Within WC, a (110) slab of KNaRbSb (F-43m) (11.5 Å thick film) is found to have an ionization potential of 2.1 eV.

Within SG4, a (010) slab of LaS6Y3 (P21/m) (7.9 Å thick film) is found to have an ionization potential of 5.5 eV.

Within r2SCAN+rVV10, an ultrathin sheet of HfS2 (R-3m) (thickness of 3 layers) is found to have an ionization potential of 6.7 eV.

Within r2SCAN+rVV10, an ultrathin sheet of As2Si is found to have an ionization potential of 5.6 eV.

A (11-20) slab of Mg2STe (R3m) (6.4 Å thick film) was studied in r2SCAN, where its ionization potential equals 5.9 eV.

Within rev-vdW-DF2, an ultrathin sheet of Se2Zr (P63mc) (layer count 1) is found to have an ionization potential of 5.7 eV. Experimentally, Se2Zr (P-3m1) has an ionisation energy of 6.12 eV (single crystal, (001) face, photoemission).

Within HSE12, arsenic at the sulfur position in a sheet of SSeSn (substituted fraction x = 1/12) is found to have an ionization potential of 6.8 eV.

Within HSE06, a (010) slab of Ca2SnTe3 (Immm) (9.5 Å thick film) is found to have an ionization potential of 4.8 eV.